First-principles data

crystal	space group	case	theory	remark	result	observed
LaYO3 (lanthanum yttrium oxide)	R-3, rhombohedral	-	PBEsol	-	lowest optical phonon at the zone centre (negative if imaginary) 123.4 cm⁻¹; mean lattice thermal conductivity at 300 K 5.776 W/(m K); lattice thermal conductivity across the c axis at 300 K 6.130 W/(m K); lattice thermal conductivity along the c axis at 300 K 5.067 W/(m K); mean lattice thermal conductivity at 300 K with a single isotope of each element 5.776 W/(m K)	-
half-Heusler TiCoSb	F-43m	-1% uniaxial strain along [110]	rSCAN	-	energy relative to the unstrained cell 1.166 meV/atom; uniaxial stress, positive in tension -2.090 GPa	-
IrNi4	I4/m, tetragonal	-	r2SCAN	-	magnetic moment 0.76 μB/atom	-
Sc2HfIr3	P2/m, monoclinic	-	PET-OMAD-S (machine-learned potential)	-	volume 16.6 Å³/atom	-
V2RhSi2	P4/mbm, tetragonal	in the unit cell of Ti2RhSi2	OFR2	-	magnetic moment 0.53 μB/atom	-
Rb2SCl6	Fm-3m	+1% uniaxial strain along [111]	HSE06	-	calculated band gap 2.87 eV	-
Cd5S4Se	Cm, monoclinic	under uniaxial strain of +1.5% in the [010] direction	Stillinger-Weber (force field)	-	volume 25.6 Å³/atom	-
Ca2PdN2	I4/mmm, tetragonal	-	r2SCAN	-	formation energy -0.64 eV/atom	-
InB2AlSb4	R3m, rhombohedral	-	HSE06	-	calculated band gap 0.00 eV	-
MoGeSi	P-62m	-	vdW-DF3-opt1	-	volume 15.2 Å³/atom	-
FeCoB2	Imm2, orthorhombic	-	OFR2	-	volume 8.4 Å³/atom	-
YScB4	P6/mmm, hexagonal	-	HSE06	-	elastic constant C33 390.8 GPa; elastic constant C44 184.0 GPa; Poisson's ratio (Hill average) 0.117; longitudinal speed of sound in a polycrystal 9.879 km/s; transverse speed of sound in a polycrystal 6.504 km/s; elastic Debye temperature 954.7 K	-
NbCr2C2N	Amm2, orthorhombic	-	HSE06	-	volume 8.9 Å³/atom	-
Ta3WCN3	Pm, monoclinic	-	v2-sregTM	-	density of states within about 0.2 eV of the Fermi level 0.054 states/eV per atom	-
Zr2NbC2N	P-3m1, trigonal	-	r2SCAN	-	density of states within about 0.2 eV of the Fermi level 0.233 states/eV per atom; Drude plasma energy (mean over directions) 4.872 eV; Drude plasma energy (in the basal plane) 5.462 eV; Drude plasma energy (along c) 3.395 eV; resistivity times mean free path, ρλ (mean over directions) 15.27 10⁻¹⁶ Ω m²; resistivity times mean free path, ρλ (in the basal plane) 12.54 10⁻¹⁶ Ω m²	-
SrMgIn2	Fm-3m, cubic	-	sX-LDA	-	calculated band gap 0.00 eV	-
Ca4Sn6AlZn	P1, triclinic	-	SOGGA	-	density of states within about 0.4 eV of the Fermi level 0.475 states/eV per atom	-
RbCdF2Cl	P4mm	-	WC	-	calculated band gap 3.30 eV	-
VTiSi2C4	P3m1, trigonal	-	PBEsol	doubtful: the average over energy may be far from the value at the Fermi level itself, and can even change the other way	density of states within about 0.2 eV of the Fermi level 0.299 states/eV per atom	-
Ca3Sc4O9	R3, rhombohedral	-	MACE-MPA-0 (machine-learned potential)	-	lowest optical phonon at the zone centre (negative if imaginary) 114.3 cm⁻¹	-
NaCdPS4	I-4, tetragonal	-	r2SCAN	-	hole mass (harmonic mean over directions) 1.704 m_e	-
Cu4ZrS4	I-42m, tetragonal	-	PBEsol	-	lowest optical phonon at the zone centre (negative if imaginary) 65.19 cm⁻¹; mean electronic relative permittivity 9.234; long-wavelength refractive index (mean over directions) 3.039; birefringence (extraordinary less ordinary index) -0.039	-
Nb2Pd3	Immm, orthorhombic	under uniaxial strain of -1.5% in the [010] direction	MACE-MPA-0 (machine-learned potential)	-	volume 16.1 Å³/atom	-
In2AlBAs4	Amm2, orthorhombic	in the unit cell of In2AlBP4	PBEsol	-	calculated band gap 0.00 eV	-
CuAgMnSnSe4	I-4, tetragonal	-	PBEsol	-	magnetic moment 0.59 μB/atom	-
Cr3B4	Immm, orthorhombic	-	HSE06	-	calculated band gap 0.00 eV	band gap 0 eV (metallic, no gap)
CuAlCOCl4	P-1	-	HSE06+D3(BJ)	-	formation energy -1.18 eV/atom	-
CsTiO6I	P312, trigonal	biaxially strained by -3% in the (0001) plane	PBEsol	-	energy relative to the unstrained cell 20.52 meV/atom; mean in-plane stress, positive in tension -6.476 GPa	-
Be2ZnHgS4	P-42m	+1% biaxial strain in the (001) plane, other dimensions held	r2SCAN	without LO-TO splitting	highest zone-center phonon 523 cm-1	-
B1 rubidium iodide	-	-	PET-OMAD-S (machine-learned potential)	without LO-TO splitting	highest zone-center phonon 69 cm-1	RbI (Fm-3m): highest zone-centre phonon 76 cm⁻¹ (film, far-infrared transmission)
BaPd2Ga	R-3m, rhombohedral	-	PBEsol	-	density of states within about 0.2 eV of the Fermi level 0.471 states/eV per atom; mean Fermi velocity 5.099 10⁵ m/s; shear modulus (Hill average) 22.41 GPa; Young's modulus (Hill average) 59.74 GPa; elastic constant C11 113.1 GPa; elastic constant C12 52.59 GPa	-
Ag2ZnSnSTe3	Cm, monoclinic	-	AM05	doubtful: it includes the strain energy of another functional's geometry	formation energy -0.19 eV/atom	-